DFT results

DFT (LDA) predicts that CaLaAgGa (F-43m, No. 216) has a mean atomic volume of 24.1 Å³/atom.

hybrid DFT (HSE06) gives V<sub>5</sub>Pd (P4/mmm, No. 123) a mean atomic volume of 13.3 Å³/atom.

hybrid DFT (HSE06) gives Ga5AlSb5As (P3m1) a mean atomic volume of 27.9 Å³/atom.

DFT-PBEsol gives Sr<sub>3</sub>Ca<sub>3</sub>CoCu<sub>2</sub>Al<sub>3</sub> (Cm, No. 8) (at 1 GPa) a mean atomic volume of 28.5 Å³/atom.

WC predicts that RbI2 (I4/mmm) has a mean atomic volume of 48.4 Å³/atom.

SevenNet-0+D3(BJ) (machine-learned potential) predicts that Li<sub>2</sub>SnBr<sub>6</sub> (R-3, No. 148) (at 4 GPa) has a mean atomic volume of 22.4 Å³/atom.

In experiments on unstrained SrO (Fm-3m), the volume is 17.19 Å³/atom (298 K, diffraction). PET-OMat-S (machine-learned potential) predicts that NaCl-type strontium oxide (+2.25% uniaxial strain along [001]) has a mean atomic volume of 17.8 Å³/atom.

BEEF-vdW predicts that YLuH<sub>4</sub>S<sub>4</sub>Cl<sub>2</sub> (Pm, No. 6) has a mean atomic volume of 19.4 Å³/atom.

As measured, SrCO3 (Pnma) has a volume of 12.95 Å³/atom (diffraction). MACE-MPA-0 (machine-learned potential) predicts that strontium carbonate (SrCO<sub>3</sub>) (R3m, No. 160) has a mean atomic volume of 13.7 Å³/atom.

Experimentally, CaTiO3 (Pnma) has a volume of 11.17 Å³/atom (diffraction). DFT (r2SCAN) gives calcium titanate (CaTiO<sub>3</sub>) (Imma, No. 74) a mean atomic volume of 11.2 Å³/atom.

r2SCAN+D3(BJ)-ATM gives ordered ZrTe<sub>0.5</sub>Se<sub>0.5</sub> (Imma, No. 74) a mean atomic volume of 23.8 Å³/atom.

HISS+SOC gives GaAl<sub>4</sub>N<sub>2</sub>P<sub>3</sub> (I-4m2, No. 119) a mean atomic volume of 15.5 Å³/atom.

DFT (r2SCAN) gives PtNi<sub>3</sub>O<sub>6</sub> (R3, No. 146) (+3% biaxial strain in the (0001) plane) a mean atomic volume of 10.0 Å³/atom.

hybrid DFT (HSE06) predicts that TaNb5 (C2/m) has a mean atomic volume of 17.9 Å³/atom.

TM predicts that MgZr<sub>3</sub>C (Pm-3m, No. 221) has a mean atomic volume of 19.2 Å³/atom.

DFT-PBEsol gives VCr<sub>3</sub>SeS<sub>5</sub> (P1, No. 1) (remark: not the ground state) a mean atomic volume of 16.6 Å³/atom.

r2SCAN+SOC predicts that BaScP (P4/nmm, No. 129) has a mean atomic volume of 32.3 Å³/atom.

DFT-PBEsol gives Al<sub>2</sub>B<sub>3</sub>N<sub>4</sub>Sb (Imm2, No. 44) a mean atomic volume of 10.5 Å³/atom.

DFT-PBEsol gives BaCa<sub>2</sub>MgO (P4/mmm, No. 123) a mean atomic volume of 26.7 Å³/atom.

OFR2 predicts that ordered CdSn<sub>0.5</sub>Ge<sub>0.5</sub>P<sub>2</sub> (I-4, No. 82) (+3.6% biaxial strain in the (100) plane) has a mean atomic volume of 24.4 Å³/atom.

DFT (LDA) predicts that CaPb<sub>2</sub>Br<sub>6</sub> (R-3m, No. 166) has a mean atomic volume of 31.7 Å³/atom.

DFT (LDA) predicts that bismuth selenobromide (BiSeBr) (P6<sub>3</sub>mc, No. 186) has a mean atomic volume of 29.4 Å³/atom.

mBEEF gives TiVGe (P4/nmm) a mean atomic volume of 14.7 Å³/atom.

DFT (r2SCAN) predicts that YSbO4 (Cmmm) has a mean atomic volume of 13.3 Å³/atom.